HSE06 predicts that NaBaZnSb in F-43m (remark: doubtful) has a hole conductivity effective mass (directional harmonic mean) of 0.669 m0.
LAK gives ordered Mg₀.₅Zn₀.₅O in I4̄2d, tetragonal (+0.75% equibiaxial strain in (001)) a hole conductivity effective mass (directional harmonic mean) of 1.168 m0.
PBEsol gives LiTiNO in Pmmn a hole conductivity effective mass (directional harmonic mean) of 0.368 m0, a polycrystalline shear modulus in the Voigt-Reuss-Hill approximation of 111.7 GPa, a modulus of elasticity (Hill average) of 270.0 GPa, a Poisson's ratio from the Hill-averaged bulk and shear moduli of 0.208 and a longitudinal wave speed c_L in a polycrystal of 8.790 km/s.
rVV10 predicts that C₆N₆O₃ in P2₁, monoclinic (at 6 GPa) (remark: doubtful) has a hole conductivity effective mass (directional harmonic mean) of 3.072 m0.
rVV10 predicts that C₇H₁₀O₅ in P2₁, monoclinic (remark: doubtful) has a hole conductivity effective mass (directional harmonic mean) of 7.620 m0.
optB88-vdW gives C₁₂H₁₆Cl₄N₂O₆Pt in P1̄, triclinic (at 8 GPa) (remark: doubtful) a hole conductivity effective mass (directional harmonic mean) of 2.085 m0.
GLLB-SC gives caesium bromide in Pm3̄m, cubic (constrained to the TlBr lattice) a hole conductivity effective mass (directional harmonic mean) of 0.921 m0.
PBEsol gives alpha-trizinc diphosphide in P4₂/nmc, tetragonal (remark: doubtful: the gap is so narrow that the bands may be inverted) a hole conductivity effective mass (directional harmonic mean) of 0.201 m0.
vdW-DF-C09 predicts that C₂₄H₁₂Cl₆ in P1̄, triclinic (remark: doubtful) has a hole conductivity effective mass (directional harmonic mean) of 3.783 m0.
PBEsol gives cadmium carbodiimide in R3̄m, rhombohedral (remark: doubtful) a hole conductivity effective mass (directional harmonic mean) of 0.819 m0.
LDA predicts that BaBrO₆Rh in P312, trigonal has a hole conductivity effective mass (directional harmonic mean) of 1.814 m0.
r²SCAN+D3(BJ) gives zinc aluminum selenide in R3̄m, rhombohedral (+2% equibiaxial strain in (0001)) a hole conductivity effective mass (directional harmonic mean) of 0.739 m0, an E(ε) − E(0) of 7.512 meV/atom and an average in-plane normal stress (+ tensile, − compressive) of 2.558 GPa.
r²SCAN+SOC predicts that ordered Mg₀.₂₅Zn₀.₇₅Te in P4̄3m, cubic has a hole conductivity effective mass (directional harmonic mean) of 0.238 m0.
LAK gives KNaCdSnS4 in I-4 (+0.75% shear strain between [100] and [001]) a hole conductivity effective mass (directional harmonic mean) of 0.999 m0.
r2SCAN predicts that tantalum niobium tin sulfide (Ta₃NbSn₂S₁₂) in P1, triclinic has a hole conductivity effective mass (directional harmonic mean) of 0.830 m0.
revTPSS predicts that AuCs₅O₂Te in P4/mmm, tetragonal (remark: doubtful) has a hole conductivity effective mass (directional harmonic mean) of 1.859 m0.
HLE17 gives Cs2PdS2 in Immm (remark: doubtful) a hole conductivity effective mass (directional harmonic mean) of 1.668 m0.
PBEsol gives BaHfNaNbO₆ in F4̄3m, cubic (remark: doubtful) a hole conductivity effective mass (directional harmonic mean) of 1.456 m0.
r2SCAN predicts that LuSiO in R-3m (+1.12% shear strain between [11-20] and [1-100]) has a hole conductivity effective mass (directional harmonic mean) of 0.614 m0, an E(ε) − E(0) of 0.450 meV/atom and a shearing stress (τ) of 0.795 GPa.
GFN1-xTB (tight binding) predicts that SSeW in P6̄m2, hexagonal (-0.5% equibiaxial strain in (0001)) (remark: doubtful: it relaxed to a cell whose proportions differ from the given one's by over 8%) has a hole conductivity effective mass (directional harmonic mean) of 1.167 m0, an E(ε) − E(0) of 0.636 meV/atom and an average in-plane normal stress (+ tensile, − compressive) of -1.149 GPa.
r2SCAN gives N₂OTaY in P4mm, tetragonal (at 10 GPa) a hole conductivity effective mass (directional harmonic mean) of 0.441 m0.
vdW-DF2 predicts that α-krypton(II) fluoride (at 2 GPa) (remark: doubtful) has a hole conductivity effective mass (directional harmonic mean) of 3.098 m0.
r2SCAN predicts that zinc gallium aluminum oxide (Zn₂GaAl₃O₈) in Cm, monoclinic (constrained to the Zn₂InAl₃O₈ lattice) (remark: doubtful) has a hole conductivity effective mass (directional harmonic mean) of 1.929 m0.
mBJ predicts that scandium indium aluminum nitride (ScIn₃AlN₅) in Imm2, orthorhombic has a hole conductivity effective mass (directional harmonic mean) of 0.897 m0.
PBEsol gives O₂Rb₅RhSe in P4/mmm, tetragonal (remark: doubtful) a hole conductivity effective mass (directional harmonic mean) of 3.254 m0.
r2SCAN predicts that copper manganese oxide (CuMnO₂) in P1̄, triclinic has a hole conductivity effective mass (directional harmonic mean) of 2.151 m0 and a maximum site-projected spin moment of 3.700 Bohr magnetons. Experiment gives it an ordered moment of 3.03 μB (triclinic low-temperature crednerite (C-1 setting), for Mn, 4 K, neutron powder diffraction).
rVV10 predicts that H₄O₂SSeSi₂ in Pc, monoclinic (at 3 GPa) has a hole conductivity effective mass (directional harmonic mean) of 3.175 m0.
PBEsol gives NaK3ZrSe2S2 in Cmm2 (remark: doubtful) a hole conductivity effective mass (directional harmonic mean) of 5.238 m0.
SCAN gives barium gallium selenide (BaGa₂Se₄) in Cccm, orthorhombic (+1.5% equibiaxial strain in (010)) a hole conductivity effective mass (directional harmonic mean) of 0.639 m0.
r2SCAN predicts that Ca4Bi2O in I4/mmm (+1% uniaxial strain along [100]) has a hole conductivity effective mass (directional harmonic mean) of 0.227 m0, an E(ε) − E(0) of 0.662 meV/atom and an applied uniaxial stress (σ > 0 for tension) of 0.890 GPa.
r²SCAN+D3(BJ) predicts that C₄H₇I₂NS₂ in Cc, monoclinic (at 5 GPa) (remark: doubtful) has a hole conductivity effective mass (directional harmonic mean) of 2.308 m0.
HSE06 gives lithium nickel lead oxide (Li₂NiPbO₄) in P2/m, monoclinic (remark: doubtful) a hole conductivity effective mass (directional harmonic mean) of 1.306 m0.